r²SCAN gives Nb4MnRu in Amm2 a mean density of states in a window of roughly ±0.4 eV centred on E_F of 0.628 states/eV per atom and an energy relative to the ordered Pmmn structure of 1.195 meV/atom.
SCAN gives SnIr in Pm3̄m a mean density of states in a window of roughly ±0.4 eV centred on E_F of 0.847 states/eV per atom.
MGGAC gives ordered Ni₄Zn₂.₅Hg₀.₅Ge in Cmmm ((001) biaxial strain, ε = +2.4%) a mean density of states in a window of roughly ±0.4 eV centred on E_F of 0.459 states/eV per atom.
HSE06 gives Ga2AlN2P in P63mc (-4.5% uniaxial strain along [1-100]) a mean density of states in a window of roughly ±0.4 eV centred on E_F of 0.033 states/eV per atom.
r²SCAN gives Y6As2Sb3Bi in C2/m (-1.5% biaxial strain in the (001) plane) a mean density of states in a window of roughly ±0.4 eV centred on E_F of 0.119 states/eV per atom, a strain energy E_s of 5.364 meV/atom and a mean in-plane stress σ_∥ (positive = tensile) of -2.013 GPa.
r2SCAN+D3(BJ) gives TiMo₂WSe₈ in P3m1 a mean density of states in a window of roughly ±0.4 eV centred on E_F of 0.151 states/eV per atom, a Hill shear modulus of 31.64 GPa, a Young's modulus E in the Hill approximation of 78.30 GPa, a c11 of 173.5 GPa, a c12 of 48.09 GPa and a c13 of 10.95 GPa.
r²SCAN predicts that Pt₇Ti₄Ge₆ in Im3̄m (P = 2.5 GPa) has a mean density of states in a window of roughly ±0.4 eV centred on E_F of 0.564 states/eV per atom, a spin polarization near E_F of 47.06 % and a highest spin moment of any atom of 1.067 μ_B.
r²SCAN gives Co₃NbTaCa in I4/mmm a mean density of states in a window of roughly ±0.4 eV centred on E_F of 0.532 states/eV per atom, a spin polarization near E_F of 30.46 % and a highest spin moment of any atom of 1.486 μ_B.
optB88-vdW gives Pb₃Ba in R3̄m ((0001) biaxial strain, ε = +0.8%) a mean density of states in a window of roughly ±0.4 eV centred on E_F of 0.533 states/eV per atom, a strain energy E_s of 0.777 meV/atom and a mean in-plane stress σ_∥ (positive = tensile) of 0.407 GPa.
SG4 gives MoTa₄Te₁₀ in R3m a mean density of states in a window of roughly ±0.4 eV centred on E_F of 0.592 states/eV per atom.
r2SCAN+D3(BJ) predicts that ordered SnS₁.₂₅Te₀.₇₅ in P3m1 has a mean density of states in a window of roughly ±0.4 eV centred on E_F of 0.242 states/eV per atom.
GGA-PBEsol gives AlGa₂NAs₂ in P3m1 a mean density of states in a window of roughly ±0.4 eV centred on E_F of 0.100 states/eV per atom.
AM05 gives Ti₅GeSi₂ in I4/mcm a mean density of states in a window of roughly ±0.4 eV centred on E_F of 1.039 states/eV per atom.
r2SCAN+D3(BJ) gives In₃B₃N₄P₂ in Amm2 a mean density of states in a window of roughly ±0.4 eV centred on E_F of 0.167 states/eV per atom.
GGA-PBEsol predicts that Hg2Sn2AsSb3 in Fmm2 has a mean density of states in a window of roughly ±0.4 eV centred on E_F of 0.202 states/eV per atom and an energy relative to the ordered C2 structure of 12.93 meV/atom.
HSE06 predicts that Al₆CuRu₂ in C2/c (uniaxial strain ∥ [010]: -0.5%) has a mean density of states in a window of roughly ±0.4 eV centred on E_F of 0.382 states/eV per atom, a strain energy E_s of 0.095 meV/atom and a uniaxial stress (tension positive) of -0.427 GPa.
MS-PBEl gives Mn₇LaO₁₂ in Im3̄ a mean density of states in a window of roughly ±0.4 eV centred on E_F of 0.169 states/eV per atom, a spin polarization near E_F of 86.80 % and a highest spin moment of any atom of 3.877 μ_B. Experimentally, Mn7LaO12 (C2/m) has an ordered moment of 3.86 μB (for Mn, the largest, on the A-site manganese, at 1.5 K, by neutron diffraction, on a powder).
HSE06+D3(BJ) predicts that C₂H₄Sb₄ in P2₁/c ((010) biaxial strain, ε = +1%) has a mean density of states in a window of roughly ±0.4 eV centred on E_F of 0.119 states/eV per atom.
r2SCAN+rVV10 predicts that Mo3TiTe8 in C2/m (on the lattice of Zr3TiTe8) has a mean density of states in a window of roughly ±0.4 eV centred on E_F of 0.508 states/eV per atom, a spin polarization near E_F of 16.83 % and a highest spin moment of any atom of 2.032 μ_B.
r2SCAN+rVV10 gives TiHfZrTaSe8 in Cm (at 4 GPa) a mean density of states in a window of roughly ±0.4 eV centred on E_F of 0.318 states/eV per atom.
vdW-DF2 gives Al4Zr2C5 in R-3m (-0.75% biaxial strain in the (10-10) plane) a mean density of states in a window of roughly ±0.4 eV centred on E_F of 0.164 states/eV per atom.
GGA-PBEsol predicts that Ga₅OsU in P4/mmm ((100) biaxial strain, ε = +1%) has a mean density of states in a window of roughly ±0.4 eV centred on E_F of 0.818 states/eV per atom, a highest spin moment of any atom of 1.639 μ_B, a strain energy E_s of 2.843 meV/atom and a mean in-plane stress σ_∥ (positive = tensile) of 2.498 GPa.
r2SCAN+rVV10 predicts that Pt2Pd8MgInGe2 in I4/mmm (+3.6% biaxial strain in the (001) plane) has a mean density of states in a window of roughly ±0.4 eV centred on E_F of 0.515 states/eV per atom.
r²SCAN gives WNb₆TaC₄ in P3m1 (P = 8 GPa) a mean density of states in a window of roughly ±0.4 eV centred on E_F of 0.380 states/eV per atom.
GGA-PBEsol predicts that Ir₃Co₃Sc₂B₄ in P6/mmm (sheared by +2.25% between the [11̄00] and [0001] axes) has a mean density of states in a window of roughly ±0.4 eV centred on E_F of 0.546 states/eV per atom, a highest spin moment of any atom of 0.000 μ_B, a strain energy E_s of 2.471 meV/atom and a τ of 3.054 GPa.
OFR2 gives CrAgF₅ in Immm (magnetic ordering: ferromagnetic) (remark: doubtful: the average over energy may be far from the value at the Fermi level itself, and can even change the other way) a mean density of states in a window of roughly ±0.4 eV centred on E_F of 0.544 states/eV per atom.
TASK predicts that MnTi₄Se₈ in R3̄m has a mean density of states in a window of roughly ±0.4 eV centred on E_F of 0.350 states/eV per atom, a spin polarization near E_F of 76.27 % and a highest spin moment of any atom of 4.414 μ_B.
r²SCAN predicts that ordered Ta₁.₇₅Nb₀.₂₅C in Pm has a mean density of states in a window of roughly ±0.4 eV centred on E_F of 0.235 states/eV per atom.
GFN1-xTB (tight binding) gives Nb₃WS₇Te in Pm (P = 4.5 GPa) a mean density of states in a window of roughly ±0.4 eV centred on E_F of 0.780 states/eV per atom.
GGA-PBEsol predicts that In₃CuAg₈ in P3m1 has a mean density of states in a window of roughly ±0.4 eV centred on E_F of 0.297 states/eV per atom.
r²SCAN gives NbNiGe₂ in P4/nmm (alternating spin-up and spin-down (110) planes) (remark: doubtful: the average over energy may be far from the value at the Fermi level itself, and can even change the other way) a mean density of states in a window of roughly ±0.4 eV centred on E_F of 0.562 states/eV per atom.
GGA-PBEsol predicts that Cr2NbVO8 in Pmmm has a mean density of states in a window of roughly ±0.4 eV centred on E_F of 0.359 states/eV per atom, a spin polarization near E_F of 89.83 % and a highest spin moment of any atom of 2.348 μ_B.